{"compound": "monoclinic CHfNZr", "space_group": "P2_1/m, #11", "method": "LDA", "calculated energy band gap [eV]": 0.00}
{"compound": "trigonal CNNb2", "space_group": "P3m1, #156", "system": "uniaxial strain ∥ [1-100]: -2%", "method": "PBE", "remark": "doubtful", "average band velocity magnitude at EF [10⁵ m/s]": 3.298}
{"compound": "orthorhombic GeO8TiZr2", "space_group": "Pmm2, #25", "method": "PBE", "electron effective mass [m_e]": 0.56}
{"compound": "trigonal Ba2S6TiV", "space_group": "P-3m1, #164", "system": "uniaxial strain ∥ [11-20]: -0.75%", "method": "PBEsol", "strain energy Es [meV atom⁻¹]": 0.345, "tension-positive uniaxial stress [GPa]": -0.579}
{"compound": "rhombohedral Al4C3", "space_group": "R-3m, #166", "system": "biaxially strained by +3% in the (0001) plane", "method": "PBEsol", "volume per atom [Å³ per atom]": 12.1, "experimental value": "unstrained Al4C3 (R-3m): volume = 11.42 Å³/atom (diffraction)"}
{"compound": "orthorhombic Fe2Ir3Ni2Pd", "space_group": "Pmm2, #25", "method": "PBE", "remark": "not the ground state", "DOS spin polarization near EF [%]": -6.54, "highest spin magnetic moment among all atomic sites [Bohr magnetons]": 2.950}
{"compound": "Sc3InN4", "space_group": "Pm-3m", "method": "PET-OMAD-S (machine-learned potential)", "compression modulus [GPa]": 198}
{"compound": "monoclinic AlAs3GaIn", "space_group": "Cm, #8", "system": "same cell size and shape as InGaAlP3", "method": "PBE0@PBE", "calculated energy band gap [eV]": 2.44}